When Rb$_2$SbBr$_6$ (rubidium hexabromoantimonate(IV)) (space group Fm$\bar{3}$m, No. 225) is calculated with DFT-PBEsol, the unit-cell edge length a is 10.62 Å. As measured, it has a = 10.67 Å (K2PtCl6 type). When Al2O3 (space group R3m) is calculated with DFT-PBEsol, the calculated electronic band gap is 4.07 eV. Experimentally, Al2O3 (phase not stated) has a band gap of 8.7 eV (approximate value). When a sheet of HfSe$_2$SnTe$_2$ (space group Pm, No. 6) (1L) is calculated with PBE+D3(BJ), the cleavage energy is 0.35 J/m². We ran optB88-vdW on PbCl2-type barium iodide (010) (slab thickness = 8.2 Å) and found that its conduction band minimum below the vacuum level is 3.01 eV. When LuScP2 (space group P4/mmm) is calculated with DFT-PBE, the average volume per atom is 20.1 Å³ per atom. We ran DFT (r2SCAN) on AlBN$_2$ (11$\bar{2}$0) (space group R3m, No. 160) (slab thickness = 8.5 Å) and found that its mean nearest-neighbour distance is 1.591 Å, its slab thickness between the outermost nuclei is 7.409 Å and its shortest nearest-neighbor distance is 1.456 Å. When Fe3Co2Ni (space group P4/mmm) is calculated with EAM (force field), the bulk modulus is 166 GPa. We ran DFT-PBE on Ge$_3$Si$_2$Sn (space group P3m1, No. 156) and found that its mean density of states in a window of roughly ±0.4 eV centred on E$_F$ is 0.081 states/eV per atom. When the (0001) surface of hcp K (space group P63/mmc) (15.6 Å film) is calculated with AM05, the electron work function is 2.34 eV. In experiments on K (Im-3m), the work function is 2.29 eV. When a sheet of PtS$_2$ (platinum(IV) sulfide) (space group P$\bar{3}$m1, No. 164) (3 layers thick) is calculated with MACE-MPA-0+D3(BJ) (machine-learned potential), the cleavage energy is 0.64 J/m². When Ti2GeSi3 (space group C222) is calculated with DFT-PBEsol, the mean density of states in a window of roughly ±0.4 eV centred on E$_F$ is 0.362 states/eV per atom. We ran DFT-PBE on a sheet of Sb$_2$Se$_2$Te (space group R3m, No. 160) (2 layers thick) (remark: doubtful: it includes the strain energy of another functional's geometry) and found that its cleavage energy is -0.01 J/m². When ruthenium substituting for niobium (RuNb) (site 2 of 2) in ordered Na$_{0.5}$Li$_{0.5}$NbO$_3$ (space group R3, No. 146) (1/8 substitution) is calculated with DFT-PBE (remark: doubtful), the largest local spin magnetic moment μ$_{spin}$ is 1.818 μ_B. When L12 Ni$_3$Pd (111) (slab thickness = 8.4 Å) is calculated with MEAM (force field), the E$_{surf}$ is 1.50 J/m². When ordered Zr$_{0.5}$Ti$_{0.5}$O$_2$ (010) (space group P2$_1$/m, No. 11) (slab thickness = 7.7 Å) is calculated with AM05 (remark: doubtful: it includes the strain energy of another functional's geometry), the E$_{surf}$ is 0.47 J/m². We ran DFT-PBEsol on ordered Zr$_{0.5}$Ti$_{0.5}$Si (100) (space group Pmn2$_1$, No. 31) (slab thickness = 7.5 Å) (remark: doubtful: it includes the strain energy of another functional's geometry) and found that its E$_{surf}$ is 2.06 J/m². When IrPd$_2$NiGe$_2$ (iridium palladium nickel germanide) (space group P4/nmm, No. 129) is calculated with DFT-PBEsol, the mean density of states in a window of roughly ±0.4 eV centred on E$_F$ is 0.425 states/eV per atom. When tin substituting for silicon (SnSi) in orthorhombic platinum silicide (space group Pnma, No. 62) (25% Sn-doped) is calculated with DFT (r2SCAN), the mean density of states in a window of roughly ±0.4 eV centred on E$_F$ is 0.249 states/eV per atom. We ran WC on the (110) surface plane of WP (tungsten phosphide) (space group I4$_1$md, No. 109) (slab thickness = 4.5 Å) (remark: doubtful: it includes the strain energy of another functional's geometry) and found that its E$_{surf}$ is 2.02 J/m². We ran hybrid DFT (HSE06) on a sheet of SnZnSe2 (space group R3m) (2 layers) (remark: doubtful) and found that its conduction band minimum below the vacuum level is 5.63 eV. When ordered ZnS$_{0.8}$Te$_{0.2}$ (100) (space group I$\bar{4}$m2, No. 119) (slab thickness = 7.8 Å) is calculated with HSEsol (remark: doubtful: the cells may differ in a second way, such as a distortion that only some of them made, so their differences needn't come from the stated change), the calculated electronic band gap is 2.36 eV. When a neutral carbon-site vacancy (VC) (site 2 of 3) in Ti$_8$C$_5$ (titanium carbide) (space group R$\bar{3}$m, No. 166) (26-atom simulation cell, Ti-rich chemical potentials) is calculated with DFT-PBEsol, the formation enthalpy is -0.27 eV. We ran DFT (LDA) on a neutral Pd vacancy in Heusler LiPd2Ge (space group Fm-3m) (32-atom cell, from the pure elements) (remark: doubtful: it includes the strain energy of another functional's geometry) and found that its formation enthalpy is 0.87 eV. We ran DFT-PBEsol on the (11$\bar{2}$0) surface plane of HfMoN$_2$ (hafnium molybdenum nitride) (space group P$\bar{6}$m2, No. 187) (slab thickness = 7.3 Å) and found that its mean nearest-neighbour distance is 2.098 Å, its slab thickness between the outermost nuclei is 6.019 Å and its shortest nearest-neighbor distance is 1.995 Å. When a neutral tin-site vacancy (VSn) (site 3 of 3) in HfSn$_3$O$_8$ (hafnium tin oxide) (space group Pmmm, No. 47) (pure-element reservoirs, 24-atom supercell) is calculated with DFT (LDA) (remark: doubtful: it includes the strain energy of another functional's geometry), the formation enthalpy is 12.93 eV. We ran DFT-PBE on sulfur substituting for nitrogen (SN) (next to 2 In and 4 Sc) in ordered Sc$_{0.5}$In$_{0.5}$N (space group P4/mmm, No. 123) (1/16 substitution) and found that its substitutional energy is 0.70 eV. When the (10$\bar{1}$0) surface plane of TiS (titanium(II) sulfide) (space group P6$_3$/mmc, No. 194) (slab thickness = 8.5 Å) is calculated with PBE+rVV10L, the mean density of states in a window of roughly ±0.2 eV centred on E$_F$ is 1.216 states/eV per atom. When a neutral tantalum-site vacancy (VTa) (site 2 of 3) in ordered Ta$_{0.5}$Nb$_{0.5}$C (space group P3, No. 143) (pure-element reservoirs, 36-atom supercell) is calculated with DFT (r2SCAN), the formation enthalpy is 6.60 eV. We ran DFT-PBE on the (110) surface of chalcopyrite CuGaSe2 (space group I-42d) (4.0 Å film) and found that its conduction band minimum below the vacuum level is 3.67 eV. Experimentally, CuGaSe2 (I-42d) has an electron affinity of 4 eV. We ran r2SCAN+rVV10 on zinc substituting for gallium (ZnGa) (site 1 of 3) in ordered Ga$_{1.5}$Al$_{0.5}$O$_3$ (space group R3, No. 146) (1/12 substitution) and found that its substitutional energy is 3.25 eV. We ran HSE06@PBE on monoclinic AlGaO$_3$ (100) (slab thickness = 5.9 Å) and found that its calculated E$_g$ (direct) is 5.032 eV. When AlGaO3 (alloy, R-3c) is measured, the band gap is 6.45 eV (film, XPS energy-loss onset). When WMoSe4 (space group Pmma) is calculated with PBE+D3(BJ), the average volume per atom is 19.8 Å³ per atom.